Calculated properties

At the DFT (LDA) level, orthorhombic CaYCo2Ga (space group Imm2) shows a theoretical VBM–CBM gap of 0.0 eV.
At the DFT-PBEsol level, cubic YPo (space group Fm-3m) shows a V/N of 31 Å3/atom. In the lab, it shows a volume of 30.53 Å³/atom (diffraction).
At the RPA@r²SCAN level, Sc3In (space group Pm-3m) (remark: doubtful: it includes the strain energy of another functional's geometry) shows a formation energy per atom of -0.3 eV/atom.
At the PBE0 level, Yb4Sb2O (space group I4/mmm) (on the lattice of Yb4As2O) shows a strong-absorption onset (α = 10 μm⁻¹) of 2.437 eV, a spectral reflectance at 589 nm of 28.41 %, a n at 589 nm of 3.278, an extinction coefficient k at 589 nm of 0.117, a n at 193 nm of 2.063 and an extinction coefficient k at 193 nm of 1.687.
According to PET-OMat-S (machine-learned potential), cubic YNi4Cd (space group F-43m) ((001)-plane biaxial strain: +1%, cell clamped out of plane) has a strain-induced change in total energy of 2.582 meV atom⁻¹ and a ⟨σ_∥⟩ (tension positive) of 2.789 GPa.
According to DFT-PBEsol, monoclinic BaAgCl6 (space group C2/m) has a V/N of 25 Å3/atom.
At the DFT-PBEsol level, orthorhombic MgFePdPt (space group Pmm2) shows a density of electronic states g(E) within roughly 0.4 eV on either side of the Fermi level of 0.677 states/eV per atom, a spin polarization near E_F of -60.83 %, a largest single-site spin moment (m_max) of 3.061 Bohr magnetons and a total energy with respect to the Pmmm-ordered phase of -2.293 meV atom⁻¹.
According to PET-OMat-S (machine-learned potential), rhombohedral In7NAs6 (space group R3m) has an elastic constant C44 of 22.48 GPa, a ν (Hill average) of 0.299, an empirical-model Hv of 3.641 GPa, an isotropic aggregate V_P of 3.931 km s⁻¹, a polycrystalline shear wave velocity of 2.105 km s⁻¹ and a θ_D from elastic constants of 231.6 K.
At the MACE-MPA-0 (machine-learned potential) level, Au (space group Cmcm) (remark: doubtful) shows a V/N of 18 Å3/atom. In experiments on Au (Fm-3m), the volume is 16.88 Å³/atom (293 K, diffraction).
At the PBEsol+DMFT level, Fe4Co4PtNi (space group Amm2) (-4.5% uniaxial strain along [001]) shows a largest paramagnetic-state d-shell local moment at long times of 2.040 Bohr magnetons and a largest unscreened (instantaneous) d-shell local moment of 2.492 Bohr magnetons.
At the MACE-MPA-0 (machine-learned potential) level, hexagonal Pd6In2BiSb (space group P-6m2) shows a V/N of 20 Å3/atom.
According to DFT (LDA), Y3Zn2Ga (space group P-3m1) (+2.4% biaxial strain in the (0001) plane, other dimensions held) has a density of electronic states g(E) within roughly 0.2 eV on either side of the Fermi level of 0.938 states/eV per atom.